Formula	Space group	System	measured	Method	Remark	Magnetic moment [μB per atom]
(110) tetragonal Cu$_3$CoSc$_4$ surface	P4/mmm, no. 123	t$_{film}$ = 4.5 Å	-	DFT-PBEsol	-	0.00
AgCo4MnTe7Se	R3m	-	-	DFT-PBEsol	-	0.28
(11$\bar{2}$0) trigonal NiMg$_2$O$_3$ surface	P$\bar{3}$m1, no. 164	t$_{film}$ = 8.9 Å	-	DFT-PBEsol	-	0.25
orthorhombic Al$_6$NiCo$_5$	Immm, no. 71	-	-	HISS	-	0.48
MnRu2As	Fm-3m	(110) surface, 8.4 Å film	-	DFT (LDA)	-	0.80
triclinic Ag$_2$Cu$_2$PdNi$_7$	P1, no. 1	-	-	DFT-PBEsol	-	0.28
(110) tetragonal PdPt$_4$Fe surface	P4/mmm, no. 123	t$_{film}$ = 7.7 Å	-	DFT (LDA)	-	0.63
(100) orthorhombic Cu$_5$Co$_2$ surface	Immm, no. 71	t$_{film}$ = 3.7 Å	-	DFT (LDA)	-	0.49
(100) tetragonal NiPtFeMo surface	I$\bar{4}$m2, no. 119	t$_{film}$ = 5.4 Å	-	BEEF-vdW	-	0.69
Fe12Co3Ni	Pm-3m	-	-	DFT-HSE06	-	2.48
(110) monoclinic Ru$_3$Sr$_2$O$_8$ surface	C2/m, no. 12	t$_{film}$ = 5.4 Å	-	DFT-PBEsol	-	0.01
(101) tetragonal Mn$_2$GeSe$_4$ surface	I$\bar{4}$2m, no. 121	t$_{film}$ = 5.1 Å	-	DFT-r2SCAN	not the ground state	1.43
(101) tetragonal Al$_3$Co$_2$Fe surface	P4/mmm, no. 123	t$_{film}$ = 10.7 Å	-	DFT-HSE06	-	0.63
hexagonal Mn$_3$Ta$_2$Si	P6$_3$/mmc, no. 194	-	-	DFT-r2SCAN	-	0.60
(11$\bar{2}$0) rhombohedral Ni$_2$PdPt surface	R3m, no. 160	t$_{film}$ = 5.3 Å	-	DFT-HSE06	-	0.69
ZnIr$_4$Fe	-	slab cut parallel to the (110) plane, ≈8-Å-thick layer	-	BEEF-vdW	not the ground state	0.45
inverse Heusler CoFe$_2$Si	-	-	saturation moment per atom = 1.22 μB (polycrystal, 5 K, SQUID magnetometry at 5 T)	DFT (LDA)	-	1.19
(100) tetragonal Cu$_8$Fe surface	I4/mmm, no. 139	t$_{film}$ = 7.6 Å	-	DFT-HSE06	not the ground state	0.40
monoclinic CoFe$_{11}$B$_4$	Pm, no. 6	-	-	DFT-r2SCAN	-	1.73
VCo3Ni3	P63/m	(10-10) surface, 11.4 Å film	-	r2SCAN+rVV10	doubtful	0.84
schreibersite (NiFe$_2$P)	-	(100) facet, t$_{film}$ = 8.9 Å	-	DFT-PBEsol	-	1.02
(10$\bar{1}$1) rhombohedral Co$_3$Rh$_2$ surface	R$\bar{3}$m, no. 166	t$_{film}$ = 8.9 Å	-	DFT-r2SCAN	-	1.57
tetragonal Au$_4$Ti$_3$	I4/mmm, no. 139	-	-	DFT-r2SCAN	-	0.09
cubic Au$_4$Co$_{16}$Ti$_3$Sc	P$\bar{4}$3m, no. 215	-	-	DFT-r2SCAN	doubtful	0.96